DFT results

compound	symmetry	system	theory	remark	result	experimental value
Rb₄AlGa₃Si₂Ge₂	Imm2	+0.8% axial strain in the [001] direction	PBEsol	-	atomic volume 29.4 Å³/atom	-
Ni4AgSb	C2/m	-	r²SCAN	-	cell parameter a 4.461 Å; lattice parameter b 8.060 Å; c lattice constant 4.437 Å; calculated density 9.880 g/cm3; avg. NN distance r_NN 2.570 Å; conventional unit cell angle β 101.9 degrees	-
AlPO4	P2/c	-	HSE06	-	atomic volume 7.9 Å³/atom	AlPO4 (P3221): volume 12.88 Å³/atom (298 K, diffraction)
MgSc₂Pd₃	P4/mmm	+2.4% axial strain in the [110] direction	PET-OMat-S (machine-learned potential)	-	atomic volume 17.7 Å³/atom	-
CaIrPd	Imma	-	PBEsol	-	bulk modulus 145 GPa	-
AlHf₄N₄	I4/m	-	PBEsol	without LO-TO splitting	highest optical phonon frequency at Γ 564 cm^-1	-
PbHgZn₂S₄	R3m	-	LDA	-	calculated lowest direct band-gap energy E_dir 0.804 eV	-
RbCsMgCl4	I4mm	-	PBEsol	-	electron effective mass 0.39 m0	-
Co4Ni4AsP3	I4mm	at 10 GPa	r²SCAN	-	cell parameter a 4.837 Å; c lattice constant 11.05 Å; calculated density 8.196 g/cm3; avg. NN distance r_NN 2.149 Å; shortest As–neighbor distance in the first coordination shell 2.183 Å; longest As bond length in the first coordination shell 2.493 Å	-
CaPd₂PGe	I4mm	-	r2SCAN+rVV10	-	atomic volume 17.5 Å³/atom	-
Hf₂S₄BrCl₃	P1	-	r2SCAN+D3(BJ)	-	orientationally averaged effective hole mass (harmonic average) 2.143 m0; frequency of the highest optical mode at Γ in the computed cell 554.2 cm^-1; energy of mixing ΔE_mix (reference states: HfS₂Br₂ and HfS₂Cl₂, both in space group P1̄) 1.801 meV per atom	-
Si2N2O	Cmc21	-	PBEsol	without LO-TO splitting	highest optical phonon frequency at Γ 1059 cm^-1	-
SrAl	Cmcm	-	r²SCAN	-	cell parameter a 4.916 Å; lattice parameter b 12.13 Å; c lattice constant 4.552 Å; calculated density 2.805 g/cm3; avg. NN distance r_NN 3.049 Å	SrAl (phase not stated): density 2.782 g/cm³ (X-ray density)
CuIn₂AsSe₂	I4̄m2	-3% (001) biaxial strain	PBEsol	-	elastic strain energy 10.36 meV per atom; direction-averaged in-plane stress σ_ip (positive for tension) -2.199 GPa	-
MgPt₂	P6̄2m	-	LDA	-	atomic volume 14.8 Å³/atom	-
Na₃AgCl₃Br	Pm3̄m	-	vdW-DF-cx	-	E_f -1.62 eV atom⁻¹	-